Simulation summary

[DFT-HSE06] TaRu2 [P-6m2]: calculated bandgap energy = 0.00 eV
[B3PW91] triclinic AlPOS3 [P1]: calculated bandgap energy = 4.58 eV
[DFT-r2SCAN] orthorhombic CaAlSi [Cmcm]: calculated bandgap energy = 0.00 eV [lab value: CaAlSi (phase not stated): band gap = 0 eV (a metal, no gap)]
[B1WC] trigonal Ga2AlN3 [P3m1], pressurized to 10 GPa: calculated bandgap energy = 3.87 eV [lab value: Ga2AlN3 (alloy, P63mc): band gap = 4.09 eV (film, photoluminescence peak)]
[DFT-r2SCAN] monoclinic KNO2 [C2]: calculated bandgap energy = 2.80 eV
[DFT-r2SCAN] Bi3O4I [P4/mmm]: calculated bandgap energy = 1.70 eV
[DFT-PBEsol] rhombohedral Cs2K2ZnSb2 [R-3m]: calculated bandgap energy = 0.98 eV
[WC] orthorhombic Sc2Pd2CuAu [Amm2], using the Sc2Pd2AgAu cell parameters: calculated bandgap energy = 0.00 eV
[LDA+U] trigonal Zn2SeCl2 [P-3m1]: calculated bandgap energy = 0.70 eV
[DFT-HSE06] trigonal Ti3S2Se3Te [P3m1], applied [11-20]–[1-100] shear of +1.8%: calculated bandgap energy = 0.00 eV
[DFT-HSE06] trigonal In2Ga3AlP6 [P3m1]: calculated bandgap energy = 1.65 eV
[DFT-HSE06] tetragonal Bi2O2Se [I4/mmm]: calculated bandgap energy = 1.15 eV
[LAK] hexagonal Zr6GaGe [P-6m2]: calculated bandgap energy = 0.00 eV
[DFT (LDA)] trigonal MnNi3Ga2 [P-3m1], -0.75% (0001) biaxial strain: calculated bandgap energy = 0.00 eV
[HISS] orthorhombic La2CuBiS5 [Ima2]: calculated bandgap energy = 2.71 eV
[DFT-HSE06] tetragonal HfCoPt2 [P4/mmm]: calculated bandgap energy = 0.00 eV
[revPBE0+SOC] InGa6As7 [R3m]: calculated bandgap energy = 1.44 eV
[DFT-PBEsol] ZnTe: calculated bandgap energy = 1.24 eV [lab value: band gap = 2.25 eV (sphalerite, at Γ)]
[GW (G0W0@r²SCAN)] rhombohedral In4AlAs5 [R3m]: calculated bandgap energy = 0.80 eV
[DFT-HSE06] tetragonal Sc2RuIn [P4/mmm], pressurized to 3 GPa: calculated bandgap energy = 0.00 eV
[HLE17] tetragonal MgZn4Te5 [I-4]: calculated bandgap energy = 2.12 eV
[DFT-PBEsol] rhombohedral MnCo4Ga3 [R-3m]: calculated bandgap energy = 0.00 eV
[HISS] trigonal LuAlWO6 [P312], using the LaAlWO6 cell parameters: calculated bandgap energy = 5.21 eV
[evGW0@PBEsol] orthorhombic SbF3 [Cmcm]: calculated bandgap energy = 6.19 eV [lab value: SbF3 (Ama2): optical gap = 4.3 eV (UV-vis-NIR absorption edge)]
[SOGGA] orthorhombic TiZr3 [Pmm2]: calculated bandgap energy = 0.00 eV [lab value: Ti0.25Zr0.75 (alloy, α (hcp), P63/mmc): band gap = 0 eV (a metal, no gap)]
[PBEsol+DMFT] trigonal MoV2S4Se2 [P-3m1]: calculated bandgap energy = 0.00 eV
[DFT-HSE06] tetragonal Mg2CdZn2Te5 [I-4m2]: calculated bandgap energy = 2.24 eV
[DFT-HSE06] monoclinic HfTaPdSi2 [Cm]: calculated bandgap energy = 0.00 eV
[DFT-r2SCAN] TaNbMo2P4 [Amm2]: calculated bandgap energy = 0.00 eV
[DFT-HSE06] monoclinic RhAl3 [C2/c]: calculated bandgap energy = 0.00 eV
[GW (G0W0@HSE06)] monoclinic MgZn2CdTeSSe2 [Pm]: calculated bandgap energy = 2.31 eV
[r²SCANh+SOC] monoclinic GaAl2In2BAs6 [Cm]: calculated bandgap energy = 0.93 eV